{"compound": "cubic Sn4Ge3C", "space_group": "P-43m, cubic", "method": "RPBE", "atomic volume [Å3/atom]": 26.8}
{"compound": "tetragonal TiBaO2S", "space_group": "P4/mmm, tetragonal", "system": "at p = 2.5 GPa", "method": "PBEsol+U", "atomic volume [Å3/atom]": 15.8}
{"compound": "Hf2VCN2", "space_group": "Imm2", "system": "-4.5% biaxial strain in the (010) plane", "method": "PET-OMAD-S (machine-learned potential)", "remark": "not the ground state", "atomic volume [Å3/atom]": 10.0}
{"compound": "hexagonal TiS2", "space_group": "P63/mmc, hexagonal", "system": "-1% [0001] uniaxial strain", "measured": "unstrained TiS2 (C2/m): volume 39.12 Å³/atom (diffraction)", "method": "rVV10", "atomic volume [Å3/atom]": 19.5}
{"compound": "Si2N2O", "space_group": "Cmc21", "system": "+2.4% biaxial strain in the (010) plane", "measured": "unstrained Si2N2O (Cmc21): volume 11.82 Å³/atom (diffraction)", "method": "DFT (PBEsol)", "atomic volume [Å3/atom]": 12.4}
{"compound": "orthorhombic Cu2GeSe3", "space_group": "Imm2", "measured": "Cu2GeSe3 (Cc): volume 21.48 Å³/atom (293 K, diffraction)", "method": "DFT (PBEsol)", "atomic volume [Å3/atom]": 21.3}
{"compound": "Mg4ZrSnO8", "space_group": "P2/m", "system": "+1.5% biaxial strain in the (001) plane", "method": "DFT (PBEsol)", "atomic volume [Å3/atom]": 11.5}
{"compound": "monoclinic Ti2ZrGeO8", "space_group": "Cm, monoclinic", "method": "PET-OMat-S (machine-learned potential)", "atomic volume [Å3/atom]": 12.3}